According to DFT-LDA, tetragonal magnesium zinc carbide (MgZnC) in P4/nmm, #129 ((1,1) superlattice) (remark: doubtful: the cell is unstable against strain in DFT) has a Hill shear modulus of 49.79 GPa, a Hill-averaged Young's modulus of 132.6 GPa and a Poisson's ratio (Voigt–Reuss–Hill average) of 0.332.
According to HSE06 hybrid DFT, orthorhombic intermetallic ZrTaV4 in Pmma, #51 ((2,2) superlattice) has a Poisson's ratio (Voigt–Reuss–Hill average) of 0.393, a vL (polycrystal) of 5.216 km/s, a S-wave velocity of the polycrystalline material of 2.194 km/s and an elastic-constant Debye temperature TD of 295.9 K.
At the DFT-LDA level, monoclinic Li2Se2AsPS2 in Pm, #6 ((2,2) superlattice) shows a volume per atom of 18.4 Å3/atom.
At the DFT (PBEsol) level, tetragonal intermetallic InSn in P4/mmm, #123 ((1,1) superlattice) shows a near-Fermi-level density of states (DOS, window half-width ≈ 0.4 eV) of 0.501 states/eV per atom.
At the SevenNet-l3i5 (machine-learned potential) level, Zr3Pt2Ni in P21/m shows a Hill shear modulus of 26.48 GPa, a Hill-averaged Young's modulus of 74.93 GPa, a largest normal-mode wavenumber at the simulation cell's Brillouin-zone center of 193.1 cm^-1, a Poisson's ratio (Voigt–Reuss–Hill average) of 0.415, a vL (polycrystal) of 4.112 km/s and a S-wave velocity of the polycrystalline material of 1.570 km/s.
According to r2SCAN meta-GGA, monoclinic intermetallic Sc3CuPt in P2/c, #13 ((2,2) superlattice) has a crystal density of 6.509 g/cc, a mean distance to the closest neighbouring atom of 2.740 angstrom, an a of 5.606 angstrom, a length of lattice vector b of 9.111 angstrom, a c lattice constant of 7.863 angstrom and a β angle of the conventional unit cell of 90.09 degrees.
At the r2SCAN+D4 level, monoclinic ordered AgIn0.5Ga0.5O2 in P2/c, #13 ((2,2) superlattice) shows an electron band mass of 0.32 m0.
At the MACE-MPA-0 (machine-learned potential) level, Ca6Sn2O in P-3m1 shows a compression modulus of 39 GPa.
According to r2SCAN+SOC, cubic niobium sulfide (Nb3S) in Pm-3n, #223 has a near-Fermi-level density of states (DOS, window half-width ≈ 0.4 eV) of 0.509 states/eV per atom.
According to rVV10, monoclinic zirconium molybdenum selenide (ZrMoSe4) in Cm, #8 has a volume per atom of 23.2 Å3/atom.
According to HSE06 hybrid DFT, Fe4InGa in P-3m1 (1 + 1 superlattice) has a near-Fermi-level density of states (DOS, window half-width ≈ 0.4 eV) of 0.244 states/eV per atom, a degree of spin polarisation around EF of -5.17 % and a highest spin magnetic moment among all atomic sites of 2.879 μ_B.
At the r2SCAN+D3(BJ) level, orthorhombic gold fluoride (AuF2) in Immm, #71 shows a volume per atom of 15.7 Å3/atom.
At the PET-OMat-S (machine-learned potential) level, NiAs-type ScTe shows a ΔHf of -1.18 eV atom⁻¹.
At the RPA@r2SCAN level, tetragonal ordered Rb0.5K0.5BaP in P-4m2, #115 ((1,1) superlattice) shows a ΔHf of -0.80 eV atom⁻¹.
According to MS-B86bl, tetragonal intermetallic PtMn2Ni2 in P4/m, #83 ((1,1) superlattice) has a volume per atom of 12.8 Å3/atom.
According to MACE-MPA-0 (machine-learned potential), tetragonal nickel oxide (NiO) in P4_2/mmc, #131 has a volume per atom of 11.0 Å3/atom. As measured, NiO (Fm-3m) has a volume of 9.08 Å³/atom (diffraction).
At the r2SCAN+D3(BJ) level, trigonal ordered Hf0.5Ti0.5S2 in P-3m1, #164 ((2,2) superlattice) shows a ΔHf of -1.51 eV atom⁻¹.
According to HSEsol, tetragonal CrHfCN in I-4m2, #119 ((1,1) superlattice) has a theoretical band gap Eg of 0.00 eV.
At the B1WC level, Na2Cu2BrClI2 in P3m1 (1 + 1 superlattice) shows a theoretical band gap Eg of 2.63 eV.
According to PBEsol+SOC, rhombohedral LiSmTeSe in R3m, #160 ((1,1) superlattice) has a near-Fermi-level density of states (DOS, window half-width ≈ 0.4 eV) of 1.852 states/eV per atom, a highest spin magnetic moment among all atomic sites of 5.215 μ_B and a largest orbital moment magnitude on any atom of 2.026 μ_B.
According to rSCAN, orthorhombic intermetallic Ti3Al in Pmmn, #59 (remark: doubtful: it includes the strain energy of another functional's geometry) has a ΔHf of -0.29 eV atom⁻¹. As measured, Ti3Al (P63/mmc) has a formation enthalpy of -100.4 kJ/mol (300 K).
According to DFT (PBEsol), orthorhombic Ti4CN in Pmma, #51 ((2,2) superlattice) has a theoretical band gap Eg of 0.00 eV.
At the HISS level, trigonal ordered Mg0.5Zn0.5S in P3m1, #156 ((1,1) superlattice) shows an electron band mass of 0.23 m0.
According to DFT (PBEsol), orthorhombic intermetallic Cu4NiAg in Amm2, #38 has a ΔHf of 0.07 eV atom⁻¹.
According to PBEsol+SOC, tetragonal intermetallic Co3Ga in I4/mmm, #139 has a near-Fermi-level density of states (DOS, window half-width ≈ 0.4 eV) of 1.340 states/eV per atom, a highest spin magnetic moment among all atomic sites of 1.499 μ_B and a largest orbital moment magnitude on any atom of 0.070 μ_B.
At the MACE-MPA-0 (machine-learned potential) level, tetragonal TlRbLi2TeSe in P4mm, #99 ((1,1) superlattice) shows an elastic stiffness coefficient c44 of 1.17 GPa, a largest normal-mode wavenumber at the simulation cell's Brillouin-zone center of 318.5 cm^-1 and a Poisson's ratio (Voigt–Reuss–Hill average) of 0.340.
According to r2SCAN+rVV10, rhombohedral zirconium selenide (ZrSe2) in R3m, #160 has an elastic stiffness coefficient c44 of 7.12 GPa and a Poisson's ratio (Voigt–Reuss–Hill average) of 0.275.
According to r2SCAN+D3(BJ), VSe2 in R3m has an a of 3.363 angstrom, a c lattice constant of 37.32 angstrom, a crystal density of 5.693 g/cc, a mean distance to the closest neighbouring atom of 2.489 angstrom and a mean separation ⟨d⟩ between vanadium and its 6 closest neighbors of 2.490 angstrom.
At the HSE06 hybrid DFT level, orthorhombic CoTeS in Pmn2_1, #31 shows a net spin moment of 0.33 μB per atom.
At the HSE06 hybrid DFT level, Sc2BiSb in P3m1 (4 + 4 superlattice) (remark: doubtful: it includes the strain energy of another functional's geometry) shows a ΔHf of -1.00 eV atom⁻¹.
At the DFT-LDA level, tetragonal intermetallic Hf4MnFeIr2 in P4/mmm, #123 ((1,1) superlattice) shows a volume per atom of 15.7 Å3/atom.
At the WC level, orthorhombic ordered CsBa0.5Sr0.5Sb in Pccm, #49 ((1,1) superlattice) (remark: doubtful: it includes the strain energy of another functional's geometry) shows a ΔHf of -0.79 eV atom⁻¹.